Calculations on the (001) surface of Mo [Im-3m] (12.6 Å film) with optB88-vdW yield a near-Fermi-level density of states (DOS, window half-width ≈ 0.2 eV) of 0.795 states/eV per atom.

With PBE+D3(BJ), we obtain for a neutral missing selenium atom in TeSe [P3_221] (24-atom cell, Se-rich growth conditions) a formation energy of 0.95 eV.

With PBE, we obtain for Ti2MnOs [Fm-3m] a cell length a of 6.094 Å.

Calculations on substitutional silicon in a sheet of C (+3.2% in-plane biaxial strain, 1 in 32 substituted) with PBE yield a CBM depth below vacuum of 4.42 eV.

Calculations on the (11-20) ordered AlAs0.5Sb0.5 surface [R3m] (thickness t = 12.6 Å) with PBEsol yield an average nearest-neighbour interatomic distance of 2.505 Å, a geometric slab thickness excluding atomic radii of 11.47 Å and a shortest interatomic distance of 2.433 Å.

With PBEsol, we obtain for ordered CdTe0.75Se0.25 [P-43m] a cell length a of 6.394 Å.

With HSE06, we obtain for a (010) slab of HfVO4 (~13 Å slab cut parallel to {110} of the tetragonal parent structure, with Se occupying the outermost O sites) a theoretical energy band gap of 0.00 eV.

Calculations on ordered Si0.625Ge0.375 [P-43m] with PET-OMAD-S (machine-learned potential) yield an isotropic aggregate VS of 3.642 km/s and a θD from elastic constants of 437.2 K.

With PBEsol, we obtain for a neutral hydrogen interstitial in Nb5Te4 [I4/m] (calculated in a cell of 27 atoms) a near-Fermi-level density of states (DOS, window half-width ≈ 0.4 eV) of 0.614 states/eV per atom.

Calculations on AgInSe2 [P3m1] with MACE-MPA-0 (machine-learned potential) yield a VRH shear modulus G of 8.49 GPa, a Hill-averaged Young's modulus of 23.80 GPa, a single-crystal elastic constant C11 of 53.17 GPa, a single-crystal elastic constant C12 of 38.35 GPa, a single-crystal elastic constant C13 of 29.04 GPa and a single-crystal elastic constant C33 of 66.55 GPa.

With PBE, we obtain for the (100) VTiO4 surface [Cmmm] (thickness t = 6.5 Å) an average nearest-neighbour interatomic distance of 1.834 Å, a geometric slab thickness excluding atomic radii of 6.099 Å and a shortest interatomic distance of 1.740 Å.

In experiments on bulk SiC (2H, P63mc), the band gap is 3.3 eV (indirect). Calculations on the (10-10) 2H-SiC surface [P6_3mc] (slab thickness 10.7 Å, H-passivated) with optB88-vdW yield a theoretical energy band gap of 3.02 eV.

Measurements on SnO (P4/nmm) find an electron affinity of 3.8 eV (printed film about 4 nm thick, UPS). With vdW-DF-cx, we obtain for a sheet of α-SnO [P4/nmm] (1 layer) a CBM depth below vacuum of 2.20 eV.

Calculations on arsenic on the selenium site (6-fold site) in Ge3Sc2Se3Te3 [P-1] (1 out of 9) with PBE (remark: doubtful: it includes the strain energy of another functional's geometry) yield an energy of substitution of 0.72 eV.

With HSE06@PBE, we obtain for a (11-20) slab of ordered Cd0.5Zn0.5Te (approximately 9 Å thick, {110} in cubic notation) an ionisation energy of 5.69 eV.

With PBEsol, we obtain for the (010) surface of Y2GaAlN4 [Cm] (7.0 Å film) an average nearest-neighbour interatomic distance of 1.950 Å, a geometric slab thickness excluding atomic radii of 5.655 Å and a shortest interatomic distance of 1.813 Å.

In experiments on SrAg2Si2 (I4/mmm), a = 4.383, c = 10.464 Å (X-ray powder diffraction). With PBE, we obtain for SrAg2Si2 [I4/mmm] a cell length a of 4.411 Å and a unit-cell parameter c of 10.54 Å.

Calculations on the (100) Co2NiSi6 surface [Immm] (thickness t = 7.6 Å) with PBE yield a near-Fermi-level density of states (DOS, window half-width ≈ 0.2 eV) of 0.538 states/eV per atom.

Experiment gives SiO2 (quartz, P3121) a mean surface energy of 0.78 J/m² (powder). Calculations on the (0001) alpha-quartz SiO2 surface (thickness t = 7.3 Å) with LDA (remark: doubtful: it includes the strain energy of another functional's geometry) yield an E_surf of 2.64 J/m².

Calculations on Hf3Ta2C5 [Immm] with PET-OMat-S (machine-learned potential) yield a VRH shear modulus G of 185.7 GPa and a Hill-averaged Young's modulus of 450.2 GPa.

With PBEsol, we obtain for the (11-20) CuGaS2 surface [P3m1] (thickness t = 3.7 Å) a CBM depth below vacuum of 3.51 eV.

With LDA, we obtain for the (001) MgAg2 surface [Immm] (thickness t = 4.4 Å) a near-Fermi-level density of states (DOS, window half-width ≈ 0.2 eV) of 0.343 states/eV per atom.

With PBEsol+D3(BJ), we obtain for the (11-20) ZnS surface [R3m] (thickness t = 7.7 Å) (remark: doubtful: it includes the strain energy of another functional's geometry) an E_surf of 0.82 J/m².

Calculations on ordered PdCd0.5Hg1.5Al [Pm] with r2SCAN yield a near-Fermi-level density of states (DOS, window half-width ≈ 0.4 eV) of 0.320 states/eV per atom.